Simulation summary

When CaB4O7 (P21/c) is measured, the formation enthalpy is -3340.9 kJ/mol (298 K). PBEsol predicts that CaB4O7 [P21/c] has an energy of formation of -2.7 eV per atom.
Measurements on AgGaSe2 (I-42d) find a formation enthalpy of -0.6203 eV/atom (298 K, EMF). r²SCANh predicts that chalcopyrite AgGaSe2 [I-42d] has an energy of formation of -0.6 eV per atom.
In experiments on ZrI3 (phase not stated), the formation enthalpy is -397.48 kJ/mol (298 K). vdW-DF-cx predicts that ZrI3 (zirconium triiodide) [Pmmn, #59] has an energy of formation of -1.0 eV per atom.
OFR2 gives LuSi (lutetium monosilicide) [Cmcm, #63] an energy of formation of -0.8 eV per atom.
r²SCAN+U gives RbFeMo2O8 (rubidium iron molybdate) [P-3m1, #164] an energy of formation of -2.0 eV per atom.
rVV10 gives In4Se3 (tetraindium triselenide) [Pnnm, #58] an energy of formation of -0.4 eV per atom.
vdW-DF2 gives CaMgSi (calcium magnesium silicide) [Pnma, #62] an energy of formation of -0.4 eV per atom.
Measurements on Ga2O3 (C2/m) find a formation enthalpy of -2.2576 eV/atom (β, monoclinic). vdW-DF-cx gives β-gallium oxide [C2/m, #12] an energy of formation of -1.9 eV per atom.
When AlBr3 (P21/c) is measured, the formation enthalpy is -1.338 eV/atom (298 K). LDA predicts that AlBr3 (aluminum bromide) [P2_1/c, #14] has an energy of formation of -1.0 eV per atom.
HSE06+D3 predicts that EuSe2 (europium diselenide) [I4/mcm, #140] has an energy of formation of -1.6 eV per atom.
rVV10 predicts that RbCuZrS3 [Cmcm, #63] has an energy of formation of -1.3 eV per atom.
In experiments on TmPO4 (I41/amd), the formation enthalpy is -1965 kJ/mol, or -3.394 eV/atom (powder, 298.15 K, oxide-melt solution calorimetry). vdW-DF2 predicts that TmPO4 (thulium phosphate) [I4_1/amd, #141] has an energy of formation of -3.2 eV per atom.